Calculated properties

Task: estimate the r2SCAN+rVV10 result for ThIrCl (space group P-3m1).
Answer: magnetic moment per atom 0.00 μB/atom

Q: What does r2SCAN give for CoBeB (space group Ima2)?
A: The ρ_calc is 5.74 g/cc, the energy of cohesion is 5.15 eV/atom and the DOS at the Fermi level is 0.37 per eV per atom.

Q: What does r2SCAN give for CsKCdO2 (space group P21/c)?
A: The magnetic moment per atom is 0.00 μB/atom.

Task: estimate the r2SCAN+rVV10 result for AsCl2Hg2 (space group C2/m).
Answer: V/N 25.4 Å^3/atom
Experimentally, AsCl2Hg2 (C2/m) has a volume of 25.18 Å³/atom (diffraction).